When Al1 Cu4 Y5 in P4/mmm is calculated with DFT (r2SCAN), the V/N is 21 Å3/atom. When ordered Sr0.5Ca0.5MgAg2 in Pmm2 (+2.4% biaxial strain in the (010) plane, other dimensions held) is calculated with r2SCAN+rVV10, the DOS near E_F (about ±0.2 eV) is 0.450 states/eV per atom. When Cu3BiTe4 in P-43m is calculated with r2SCAN+rVV10, the DOS near E_F (about ±0.2 eV) is 0.563 states/eV per atom. We ran DFT (PBEsol) on AlB2-type niobium diboride in P6/mmm and found that its calculated density is 6.972 g/cc, its mean distance to the closest neighbouring atom is 2.001 Å, its unit cell dimension a is 3.096 Å, its cell length c is 3.286 Å and its avg. NN distance at the Nb site (12 neighbors) is 2.428 Å. In the lab, it shows a density of 6.97 g/cm³ (hexagonal) and a = 3.089, c = 3.3 Å (ε, AlB2 type). We ran hybrid DFT (HSE06) on Ge2 Hf1 Ni4 Si2 Zr2 in Immm and found that its formation energy is -0.9 eV atom⁻¹. When AgRu in P4/mmm is calculated with DFT-LDA, the DOS near E_F (about ±0.2 eV) is 1.386 states/eV per atom, the mean Fermi velocity ⟨v_F⟩ is 3.726 10⁵ m/s and the largest single-site spin moment (m_max) is 0.000 μB. When CaAgTeF in P4/nmm is calculated with DFT (r2SCAN), the V/N is 21 Å3/atom. When Cd7Al in Fm-3m is calculated with mBEEF, the V/N is 21 Å3/atom. We ran DFT (r2SCAN) on ordered Ge1.5Si1.5N4 in R3 and found that its calculated smallest direct gap is 3.700 eV. We ran AM05 on TiSi2-type RuAl2 and found that its formation energy is -0.7 eV atom⁻¹. We ran BEEF-vdW on Al2 Mg2 Mn1 S6 in C2/m (remark: doubtful) and found that its directional harmonic mean hole mass ⟨1/m_h*⟩⁻¹ is 1.512 mₑ. We ran rev-vdW-DF2 on FeB-type titanium monosilicide (+4.5% shear strain between [010] and [001]) and found that its DOS near E_F (about ±0.2 eV) is 0.315 states/eV per atom. We ran HSE12 on VZnCd2Pb3 in C2/m (remark: not the ground state) and found that its calculated electronic band gap is 0.0 eV. When ordered Cd0.6Zn0.4Se in I-4m2 is calculated with Stillinger-Weber (force field), the V/N is 26 Å3/atom. When Cd1 Na2 S3 Se1 Si1 in Cmm2 is calculated with DFT (r2SCAN), the effective mass of electrons is 0.30 mₑ. When La2Ni4InSi3 in P-4m2 is calculated with DFT (PBEsol), the formation energy is -0.7 eV atom⁻¹. When Al1 Fe1 Ga1 in I4mm (at 4 GPa) is calculated with PET-OMat-S (machine-learned potential), the V/N is 13 Å3/atom. We ran DFT (r2SCAN) on Ba1 Cu4 Se3 in Cmcm (+3% biaxial strain in the (100) plane) and found that its V/N is 21 Å3/atom. We ran r2SCAN+D3(BJ) on C20H17ClN2O4 in P1 (at 8 GPa) (remark: doubtful) and found that its directional harmonic mean hole mass ⟨1/m_h*⟩⁻¹ is 2.039 mₑ. We ran MACE-MPA-0 (machine-learned potential) on Al1 Au1 Zn2 in P4/mmm and found that its stiffness matrix element C44 is 9.55 GPa and its Poisson's ratio from the Hill-averaged bulk and shear moduli is 0.414. We ran DFT (PBEsol) on Al2 Ga3 In1 N6 in C222 (-3% biaxial strain in the (001) plane, other dimensions held) and found that its min. optical phonon freq. at Γ (imag. as negative) is 144.5 cm^-1, its mean electronic dielectric constant ε_∞ is 5.552 and its long-wavelength refractive index n_∞ averaged over polarisation directions is 2.356. When Al5 Cu2 Ir2 Ni1 in Cm is calculated with MACE-MPA-0 (machine-learned potential), the bulk modulus K is 128 GPa. We ran DFT (r2SCAN) on Ni1 O2 Sb1 in C2221 (spins ferromagnetic) and found that its total magnetic moment per atom is 0.3 μ_B/atom. When HgZnSSe in P63mc is calculated with DFT (PBEsol), the min. optical phonon freq. at Γ (imag. as negative) is 23.12 cm^-1, the energy at which optical absorption first reaches 10 per micrometre is 2.115 eV, the reflectivity at 589 nm is 26.34 %, the optical constant n at 589 nm is 3.028, the optical extinction coefficient at a wavelength of 589 nm is 0.466 and the optical constant n at 193 nm is 2.046. When Ag1 Pd2 Sr2 in C2/c is calculated with DFT (PBEsol), the V/N is 24 Å3/atom. We ran PET-OMat-S (machine-learned potential) on B1 zinc(II) oxide (+0.75% uniaxial strain along [001]) and found that its V/N is 10 Å3/atom. In the lab, unstrained ZnO (P63mc) shows a volume of 11.90 Å³/atom (298 K, diffraction). We ran r2SCAN+rVV10 on antimony triiodide in C2/m (on the lattice of RuI3) and found that its mean distance to the closest neighbouring atom is 2.937 Å and its avg. NN distance at the Sb site (6 neighbors) is 2.939 Å. We ran hybrid DFT (HSE06) on Ni1 Pt1 Zn10 in Imm2 and found that its calculated electronic band gap is 0.0 eV. When Re1 S8 Sn2 V1 in Imm2 is calculated with DFT-LDA (remark: doubtful: it includes the strain energy of another functional's geometry), the formation energy is -0.4 eV atom⁻¹. When Ge1 O2 Sr2 Te2 in C2/m is calculated with TASK, the calculated electronic band gap is 1.3 eV. We ran DFT (PBEsol) on Au2 Se2 Sr1 in C2/c and found that its effective mass of electrons is 0.24 mₑ. We ran RS-DDH on C6H22Br4N2Sn in P-1 and found that its calculated electronic band gap is 6.6 eV.